| crystal | space group | system | functional | remark | result | measured |
|---|---|---|---|---|---|---|
| LiV₃O₈ (lithium trivanadate) | P2₁/m | - | optB86b-vdW | - | enthalpy of formation -2.5 eV/atom | - |
| Pb₃BiP₃O₁₂ | Cc | - | rev-vdW-DF2 | - | cell volume per atom 15 Å^3/atom | - |
| LiFePO4 | Pnma | - | r²SCAN | - | cell length a 10.291 Å; b-axis length 5.991 Å; length of lattice vector c 4.675 Å | a = 10.324, b = 6.006, c = 4.69 Å (293 K, diffraction, on the paper's own axes) |
| Na3AlF6 | P21/c | - | r2SCAN0 | - | enthalpy of formation -3.5 eV/atom | formation enthalpy = -3284 kJ/mol, or -3.404 eV/atom (cryolite, 298 K) |
| CuMg₂ | Fddd | - | OFR2 | - | enthalpy of formation -0.1 eV/atom | formation enthalpy = -28.8 kJ/mol (298 K) |
| CaV₂O₆ (calcium metavanadate) | C2/m | - | vdW-DF2 | - | enthalpy of formation -2.9 eV/atom | formation enthalpy = -2329 kJ/mol (298 K, Kubaschewski's thermochemical tables) |
| CoSb3 | Im-3 | - | LDA | - | elastic stiffness constant C33 217 GPa; elastic stiffness constant C44 56.3 GPa; elastic stiffness constant C66 56.3 GPa | - |
| half-Heusler MnNiSb | F-43m | - | optB88-vdW | - | enthalpy of formation -0.2 eV/atom | - |
| hexagonal yttrium orthoaluminate | P6₃/mmc | on the r2SCAN structure | G0W0 from PBE | - | theoretical Eg 5.9 eV | - |
| rock-salt SnTe | Fm-3m | - | r²SCAN | - | theoretical Eg 0.1 eV | band gap = 0.18 eV (NaCl type, at L) |
| antifluorite magnesium germanide | Fm3̄m | - | r²SCAN | - | cell volume per atom 22 Å^3/atom | - |
| ZnErCsSe₃ | Cmcm | - | r²SCAN | - | cell volume per atom 30 Å^3/atom | volume = 29.45 Å³/atom (153 K, diffraction) |
| rutile-type iron(II) fluoride | - | - | r2SCAN0 | - | cell length a 4.670 Å; length of lattice vector c 3.295 Å | a = 4.697, c = 3.309 Å (rutile) |
| chalcopyrite ZnSiAs2 | I-42d | - | PBE+D3 | of the electrons alone, at long wavelengths | refractive index (RI) 3.56; birefringence Δn 0.0416 | refractive index = 3.1 (experimental value quoted from a compilation) |
| Fe₂LuO₄ | R3̄m | - | rev-vdW-DF2 | - | cell volume per atom 12 Å^3/atom | volume = 12.34 Å³/atom (diffraction) |
| Fe2P-type palladium silicide | - | - | MS2 | - | cell volume per atom 14 Å^3/atom | volume = 13.94 Å³/atom (diffraction) |